Cs₂W₃O₁₂Te in P6₃ by revTPSS → elastic constant C33 38.0 GPa, elastic constant C44 13.6 GPa, elastic constant C66 45.4 GPa
Al₂Co₃Si₃O₁₂ garnet by revPBE → elastic constant C33 228 GPa, elastic constant C44 69.1 GPa, elastic constant C66 69.1 GPa
L12 Ni₃Fe in Pm-3m by BEEF-vdW → elastic constant C33 259 GPa, elastic constant C44 123 GPa, elastic constant C66 123 GPa [experiment: C44 = 124 GPa (298 K)]
diamond cubic Si in Fd-3m by revTPSS → elastic constant C33 157 GPa, elastic constant C44 75.6 GPa, elastic constant C66 75.6 GPa [experiment: C33 = 165.7 GPa (single crystal, literature standard; sample axes, axes 1 and 2 not cube axes), C44 = 79.2 GPa (cubic, single crystal, 298 K)]
zircon-type holmium orthovanadate by DFT (PBEsol) → elastic constant C33 329 GPa, elastic constant C44 47.0 GPa, elastic constant C66 18.5 GPa [experiment: C33 = 310.5 GPa, C44 = 48.5 GPa, C66 = 16.07 GPa]
Mg2Si in Fm-3m by hybrid DFT (HSE06) → elastic constant C33 126 GPa, elastic constant C44 48.9 GPa, elastic constant C66 48.9 GPa [experiment: C44 = 46.4 GPa]
melilite-type dicalcium magnesium disilicate by r2SCAN0 → elastic constant C33 171 GPa, elastic constant C44 30.1 GPa, elastic constant C66 66.7 GPa [experiment: C33 = 151 GPa (295 K, piezoelectric resonance), C44 = 30 GPa (295 K, piezoelectric resonance), C66 = 54 GPa (295 K, piezoelectric resonance)]
bromellite (beryllium oxide) by vdW-DF3-opt2 → elastic constant C33 482 GPa, elastic constant C44 140 GPa, elastic constant C66 160 GPa [experiment: C33 = 491.6 GPa (single crystal, 300 K), C44 = 153 GPa (bromellite), C66 = 167 GPa (hexagonal)]
IrEuGe₃ in I4mm by DFT (PBEsol) → elastic constant C33 174 GPa, elastic constant C44 41.8 GPa, elastic constant C66 45.0 GPa
villiaumite (sodium fluoride) by B3LYP → elastic constant C33 101 GPa, elastic constant C44 29.2 GPa, elastic constant C66 29.2 GPa [experiment: C44 = 28.22 GPa (cubic, single crystal, 300 K)]
geikielite (magnesium titanate) in R-3 by vdW-DF3-opt2 → elastic constant C33 266 GPa, elastic constant C44 81.0 GPa, elastic constant C66 94.4 GPa
rock-salt vanadium nitride in Fm-3m by DFT (PBE) → elastic constant C33 608 GPa, elastic constant C44 124 GPa, elastic constant C66 124 GPa [experiment: VN (Fm-3m): C44 = 133 GPa (film, line-focus acoustic microscopy)]